tetragonal Ag2Al (space group I4/mmm) by HSE06 → calculated bandgap energy 0.00 eV
tetragonal Hg2PoTe (space group P4/mmm), +3% uniaxial deformation along [110] by HSE06 → calculated bandgap energy 0.00 eV
rhombohedral Mg3Al2S5Se (space group R3) by HSE06 → calculated bandgap energy 3.79 eV
2H-LiTaS2, -1.5% uniaxial deformation along [1-100] by PBEsol → calculated bandgap energy 0.70 eV
rhombohedral ZnHfO3 (space group R3c) by HSE06 → calculated bandgap energy 5.36 eV
rhombohedral KRbSn2O3 (space group R-3m) by HSE06 → calculated bandgap energy 1.77 eV
ZnCN2 (space group R-3m), -2% uniaxial strain along [1-100] by r²SCAN+rVV10 → calculated bandgap energy 2.33 eV [experiment: unstrained ZnCN2 (I-42d): band gap = 4.32 eV (indirect gap)]
trigonal Ti2Sn2SSe7 (space group P3m1) by vdW-DF2 → calculated bandgap energy 0.00 eV
cubic MgTi2O4 (space group Fd-3m), +2.4% uniaxial deformation along [111], cell otherwise fixed by GFN1-xTB (tight binding) → calculated bandgap energy 0.00 eV
trigonal Li3ScBi2 (space group P-3m1) by HSE06 → calculated bandgap energy 0.00 eV
tetragonal Hf4ZrN4 (space group I4/m), under biaxial strain of -1.5% in the (001) plane by HSE06 → calculated bandgap energy 0.00 eV
rhombohedral Ag4Co3IrTe8 (space group R-3m) by PBEsol → calculated bandgap energy 0.00 eV
orthorhombic Cd2SnCuS4 (space group Imm2) by LDA → calculated bandgap energy 0.00 eV
trigonal InSiO3 (space group P-31m) by DD-r²SCANH → calculated bandgap energy 4.44 eV
monoclinic Al3BNP3 (space group Cm), under biaxial strain of +2% in the (010) plane by HSE06 → calculated bandgap energy 0.68 eV
Al3Se4 (space group R-3m), on the lattice of In3Se4 by r²SCAN+D3(BJ) → calculated bandgap energy 0.00 eV